Simulation summary

HfCr4Al3 [P4/mmm, tetragonal] by WC => magnetic moment 1.20 μB per atom
W2Ru7Co [P3m1], +6.75% shear strain between [1-100] and [0001] by BEEF-vdW => magnetic moment 0.05 μB per atom
MnSnS4 [P2/m, monoclinic], ↑↓↑↓ spin stacking of (010) planes by rev-vdW-DF2 => magnetic moment 0.00 μB per atom
LiMn3O6 [C2/m, monoclinic] by LDA+U => magnetic moment 1.00 μB per atom
CaCoFeGe2 [I-4m2, tetragonal], lattice fixed to that of CaIrFeGe2 by r2SCAN => magnetic moment 0.78 μB per atom
Fe5Pt4Ni [P4/mmm], +0.75% uniaxial strain along [001] by BEEF-vdW => magnetic moment 1.62 μB per atom
anhydrous copper nitroprusside (FeCuC5N6O), biaxially strained by +0.8% in the (110) plane by PBEsol => magnetic moment 0.07 μB per atom
Pb2IrO4 [P4/mmm, tetragonal], lattice fixed to that of Ba2IrO4 by PBEsol => magnetic moment 0.00 μB per atom
Ti6In2C [Fm-3m] by r2SCAN => magnetic moment 0.61 μB per atom
L12 VPt3, biaxially strained by +3% in the (001) plane by WC => magnetic moment 0.32 μB per atom; vs experiment: unstrained VPt3 (Pm-3m): saturation moment per atom 0.025 μB (4.2 K, high-field magnetization to 150 kOe)
PtZrVTe6 [Cm, monoclinic] by BEEF-vdW => magnetic moment 0.16 μB per atom
Rh8Co [I4/mmm], at 4 GPa by PBEsol => magnetic moment 0.16 μB per atom
Sr2Co2In [Immm, orthorhombic], ↑↓↑↓ spin stacking of (001) planes by r²SCAN+rVV10 => magnetic moment 0.00 μB per atom
Ti3MoRu3Co [P4mm], +3% biaxial strain in the (100) plane by PBEsol+SOC => magnetic moment 0.17 μB per atom
Ru2Co4Ag [R3m], on the lattice of Ru2Co4Cu by r2SCAN => magnetic moment 1.19 μB per atom
TiAuAg [I4mm, tetragonal], lattice fixed to that of ScAuAg by TM => magnetic moment 0.19 μB per atom
CuCo [Pmma, orthorhombic] by LDA => magnetic moment 0.81 μB per atom
Sc3Cu4 [I4/mmm, tetragonal] by PBEsol => magnetic moment 0.09 μB per atom
ZrV2Te4 [C2/m, monoclinic], lattice fixed to that of TiV2Te4 by PBEsol => magnetic moment 0.33 μB per atom
FeCo4Ni2 [R3m, rhombohedral], biaxially strained by -1% in the (0001) plane by PBEsol => magnetic moment 1.42 μB per atom
Ti2Fe2RhPdAl2 [P-4m2, tetragonal] by HSE12s (remark: doubtful: the run may have ended in a false, metastable or unconverged electronic or spin state) => magnetic moment 0.62 μB per atom
Y2MnRu2 [Immm, orthorhombic] by r²SCAN+rVV10 => magnetic moment 0.68 μB per atom
Cs4CrTe4 [I-42m, tetragonal] by PBEsol => magnetic moment 0.22 μB per atom
ZrHfCrC [P-6m2], on the lattice of ZrWCrC by PBEsol => magnetic moment 0.00 μB per atom
CrPt5 [P4/mmm, tetragonal], biaxially strained by -1% in the (001) plane by r2SCAN => magnetic moment 0.40 μB per atom
triple perovskite barium nickel niobate, uniaxially strained by -1.5% along [11-20] by BEEF-vdW => magnetic moment 0.13 μB per atom; vs experiment: unstrained Ba3NiNb2O9 (P-3m1): saturation moment per atom 0.1467 μB (polycrystal, in a saturating field, 1.4 K, high-field DC magnetization)
InFeGaF6 [C2, monoclinic], magnetic configuration: parallel by PBEsol => magnetic moment 0.44 μB per atom
neptunium monophosphide (NpP) [P63/mmc, hexagonal] by AM05 => magnetic moment 1.80 μB per atom
iron(III) antimonate (FeSbO4) [I41md, tetragonal] by MVS => magnetic moment 0.00 μB per atom
cesium manganese tribromide (CsMnBr3) [Pm-3m, cubic] by SCAN => magnetic moment 0.00 μB per atom
Mn2Ga5 [P4/mbm, tetragonal], biaxially strained by +3.6% in the (110) plane by r2SCAN => magnetic moment 0.85 μB per atom; vs experiment: unstrained Mn2Ga5 (P4/mbm): saturation moment per atom 0.3871 μB (magnetisation measurement)
UPt2Sn [P63/mmc, hexagonal], +2.4% biaxial strain parallel to (0001), zero out-of-plane strain by r2SCAN => magnetic moment 0.52 μB per atom